Simulation summary

compound & symmetry & case & theory & result & measured \\
\hline
Ba$_2$PbHfO$_6$ & P4/mmm & - & PBE & density 8.075 g/cm³; mean distance to the nearest neighbour 2.286 Å; lattice constant a 6.032 Å; lattice constant c 4.275 Å; mean distance from the Hf site to its 5 nearest neighbours 2.095 Å & - \\
Zn$_2$STe & P-4m2 & -2.25% equibiaxial strain in (110), other strain components zero & Stillinger-Weber (force field) & energy relative to the unstrained cell 15.14 meV/atom; mean in-plane stress, positive in tension -4.665 GPa & - \\
Pb2TiSnO6 & P4/mmm & - & PBEsol & hole mass (harmonic mean over directions) 0.463 m_e & - \\
zinc blende mercury telluride & - & uniaxially strained by +1.6% along [001] & PBEsol & computed band gap 0.00 eV & unstrained HgTe (zincblende, F-43m): band gap = 0.0 eV (298 K, zero-gap, direct) \\
halite (sodium chloride) & - & - & PET-OMat-S+D3(BJ) (machine-learned potential) & volume 21.7 Å³ per atom & volume = 22.43 Å³/atom (298 K, diffraction) \\
SnGeBi$_2$Te$_5$ & R3m & - & rev-vdW-DF2 & computed smallest direct gap 0.388 eV & - \\
Cu$_4$TiS$_4$ & I-42m & under 20 GPa & PBEsol & volume 14.4 Å³ per atom & - \\
GaAlP$_2$ & P-4m2 & - & PBEsol & lowest optical phonon at the zone centre (negative if imaginary) 117.0 cm⁻¹ & - \\